Simulation summary

orthorhombic AgAu2Pb [Cmc21] by DFT-PBEsol => atomic volume 20.0 Å3/atom
dhcp aluminum, +0.75% biaxial strain in the (0001) plane by PET-MAD-S 1.6 (machine-learned potential) => atomic volume 16.1 Å3/atom [expt.: unstrained Al (Fm-3m): volume 16.60 Å³/atom (diffraction)]
AgAlSiTe4 [I-4], +2.4% uniaxial strain along [001] by B1WC => atomic volume 29.6 Å3/atom
Ti4CoCu8Al3 [P4/mmm], at 12 GPa by SevenNet-l3i5 (machine-learned potential) => atomic volume 12.7 Å3/atom
tetragonal PtNi3 [I4/mmm], spins ferromagnetic by DFT-r2SCAN => atomic volume 11.9 Å3/atom
monoclinic Zr2TiWSi4 [Pm] by DFT-r2SCAN => atomic volume 15.9 Å3/atom
triclinic selenium monosulfide [P1], at 6 GPa by PET-OMAD-S+D3(BJ) (machine-learned potential) (remark: doubtful: it relaxed to a cell whose proportions differ from the given one's by over 8%) => atomic volume 18.4 Å3/atom
hexagonal Pt3C [P6322] by DFT-r2SCAN => atomic volume 13.5 Å3/atom
tetragonal lanthanum oxyfluoride by PET-OMat-S (machine-learned potential) => atomic volume 16.3 Å3/atom [expt.: volume 16.32 Å³/atom (diffraction)]
SO2 [Aea2], at 1 GPa by DFT (LDA) => atomic volume 13.4 Å3/atom [expt.: SO2 (Aea2) at ambient pressure: volume 18.45 Å³/atom (143 K, diffraction)]
orthorhombic Ta5Rh [Cmmm], +2% uniaxial strain along [100] by DFT-HSE06 => atomic volume 17.2 Å3/atom
rhombohedral Rb3KIn4As4H4 [R3m] by DFT-PBEsol => atomic volume 25.3 Å3/atom
monoclinic MgLaIrGe2 [C2] by DFT-r2SCAN => atomic volume 20.0 Å3/atom
C16H6S6 [C2/c], at 3 GPa by r²SCAN+D3(BJ) => atomic volume 11.0 Å3/atom [expt.: C16H6S6 (C2/c) at ambient pressure: volume 12.73 Å³/atom (160 K, diffraction)]
triclinic Hg2Zn3Se2STe2 [P1], P1 order with 59% unlike pairs by DFT-PBEsol => atomic volume 26.2 Å3/atom
hexagonal CrAl2 [P6/mmm] by OFR2 => atomic volume 13.4 Å3/atom